First-principles data

chromium hafnium zirconium nitride (Cr2HfZrN4) in Cmmm, orthorhombic, (001) plane strained biaxially by -4.5% / SCAN / net magnetization 0.66 Bohr magnetons per atom
Co-Fe-Pt compound Co4FePt3 in I4/mmm, tetragonal, (001) plane strained biaxially by +3% / DFT (PBE) / D(E_F) 1.189 states/eV per atom / spin polarization near the Fermi level -71.83 % / largest local magnetic moment (spin contribution) 2.997 Bohr magnetons / mean biaxial stress (tension positive) 6.436 GPa
YAlN2 in P3m1 / GW (G0W0 from PBEsol) / theoretical E_g^dir 3.426 eV
ordered PbSe0.5Te0.5 in P3m1, trigonal, fixed Hg2SeTe cell / DFT (PBE) / lowest ω_opt(Γ) (< 0 if imaginary) 28.76 1/cm
indium gallium aluminum phosphide (In2GaAl2P5) in Cm, monoclinic / DFT (PBE) / mean P-site bond distance (CN = 4) 2.462 Å
Cs2Pb2Cl3Br3 in Cm, +1.6% biaxial strain in the (100) plane / DFT (LDA) / hole effective mass (harmonic mean over directions) 0.244 m0 / E_strain 1.580 meV per atom / mean biaxial stress (tension positive) 0.467 GPa
SnSi11 in Cm, -1.5% biaxial strain in the (001) plane / SevenNet-l3i5 (machine-learned potential) / V/N 21.1 Å³ per atom
Y2PCl2F in Pmmm, orthorhombic / PET-MAD-S 1.6 (machine-learned potential) / E_form -2.35 eV/atom
hafnium tantalum carbide (HfTaC2) in Cm, monoclinic, (001) plane strained biaxially by -1% / DFT (r2SCAN) / longest Hf–neighbour distance in the first coordination sphere 2.302 Å / out-of-plane strain normal to (001) 0.485 %
Co-Ni-Fe compound CoNi2Fe in I-4m2, tetragonal / DFT (LDA) / net magnetization 1.35 Bohr magnetons per atom
HfNbCN in P4/mmm / rSCAN / N(E) within ~0.2 eV of E_F 0.344 states/eV per atom / average band velocity magnitude at E_F 8.194 10⁵ m/s
cadmium tin tungsten oxide (CdSnW2O8) in P2, monoclinic / DFT (PBE) / mean Sn-site bond distance (CN = 4) 2.358 Å
Na2Li2OTe in R3m, rhombohedral / DFT (PBEsol) / a-axis lattice constant 4.470 Å / length of lattice vector c 19.73 Å / theoretical density 2.970 g/cm^3 / mean NN distance 2.343 Å
SiO2 in I41/amd / DFT (LDA) / theoretical E_g^dir 7.197 eV; vs measured: SiO2 (P42/mnm): optical gap = 8.75 eV (single crystal, 290 K, optical absorption threshold)
Ga3P2Sb in I-4m2, tetragonal / DFT (PBEsol) / bulk modulus K 71 GPa
cadmium titanium nitride (CdTiN2) in R-3m, rhombohedral, (0001) plane strained biaxially by +0.8% / DFT (PBEsol) / V/N 11.3 Å³ per atom
In3GaTeSe3 in Cm, +2% uniaxial strain along [001] / HSE06@PBE / theoretical E_g^dir 0.697 eV
ordered InAs0.5Sb0.5 in P4/mmm, tetragonal / DFT (r2SCAN) / N(E) within ~0.2 eV of E_F 0.562 states/eV per atom / average band velocity magnitude at E_F 7.759 10⁵ m/s
mercury tin zinc oxide (HgSn2ZnO4) in P4/nmm, tetragonal / rVV10 / V/N 16.5 Å³ per atom
In2AuCl3 in P-3m1 / DFT (PBEsol) / lowest ω_opt(Γ) (< 0 if imaginary) -54.52 1/cm
hawleyite (CdS) / PBE+D3 (remark: without LO-TO splitting) / top zone-centre optical mode 248 1/cm; vs measured: CdS (F-43m): highest zone-centre phonon = 246 cm⁻¹ (film, 4.1 nm, 100 K, in situ resonant Raman)
C2Si3 in R3m / DFT (PBEsol) / N(E) within ~0.2 eV of E_F 0.151 states/eV per atom
indium telluride (InTe) in I4/mcm, tetragonal, +3% equibiaxial strain in (001), other strain components zero / SevenNet-l3i5 (machine-learned potential) / lowest ω_opt(Γ) (< 0 if imaginary) -29.14 1/cm
ordered W0.75Mo0.25O3 in P4, tetragonal, (100) plane strained biaxially by -2.4% / AM05 (remark: doubtful) / hole effective mass (harmonic mean over directions) 1.716 m0
Pb2SnSe2Te in I4/mmm / DFT (LDA) / a-axis lattice constant 4.321 Å / length of lattice vector c 18.32 Å / theoretical density 7.949 g/cm^3 / mean NN distance 3.005 Å
yttrium aluminum oxide (YAlO3) in R-3, rhombohedral, pressurized to 4.5 GPa / DFT (PBEsol) / a-axis lattice constant 5.169 Å / length of lattice vector c 14.16 Å / theoretical density 4.982 g/cm^3 / mean NN distance 1.951 Å / mean Y-site bond distance (CN = 3) 2.154 Å; vs measured: YAlO3 (orthorhombic perovskite, Pnma) at ambient pressure: density = 5.35 g/cm³
Ca2NF in P-3m1, trigonal / PET-MAD-S 1.6+D3(BJ) (machine-learned potential) / bulk modulus K 74 GPa
Cd5Se4Te in I-4m2 / hybrid DFT (HSE06) / theoretical bandgap energy 1.39 eV; vs measured: CdSe0.8Te0.2 (alloy, P63mc): band gap = 1.56 eV (film, optical absorption)
tantalum vanadium carbide (Ta4VC5) in I4/mmm, tetragonal, uniaxial strain ∥ [100]: +3% / DFT (PBE) / N(E) within ~0.2 eV of E_F 0.427 states/eV per atom / E_strain 14.40 meV per atom / uniaxial stress σ (positive in tension) 13.94 GPa
barium titanium tin oxide (Ba2TiSnO6) in P4/mmm, tetragonal, uniaxial strain ∥ [110]: +1.5% / DFT (PBEsol) (remark: doubtful) / CBM effective mass 0.67 m0
Ba3HfTi2O9 in Pmm2, -0.8% biaxial strain in the (001) plane / DFT (r2SCAN) / CBM effective mass 0.86 m0
Mg4TiSiO8 in P3m1, trigonal / DFT (r2SCAN) / theoretical density 3.299 g/cm^3 / mean NN distance 1.817 Å / a-axis lattice constant 5.966 Å / length of lattice vector c 4.918 Å / mean Ti-site bond distance (CN = 4) 1.821 Å